Within r2SCAN, a nanosheet of Bi₂Sb₄TeSe₈ is found to have an E_f of -0.3 eV atom⁻¹.

CaCo₂As₂ (I4/mmm) was studied in PBE, where its cell parameter a equals 4.016 angstrom and its c lattice constant equals 10.27 angstrom. In the lab, it shows c = 10.273 Å (ThCr2Si2-type collapsed tetragonal, x-ray diffraction).

Within MACE-MPA-0+D3(BJ) (machine-learned potential), a neutral Ge-site vacancy in GeSiO₄ (P4̄2₁m) (24-atom supercell, referenced to the pure elements) is found to have a formation energy E_f of 10.9 eV.

Within revTPSS, the (110) surface of MgSnP2 (I-42d) (8.4 Å film) is found to have an electron affinity (EA) of 4.3 eV.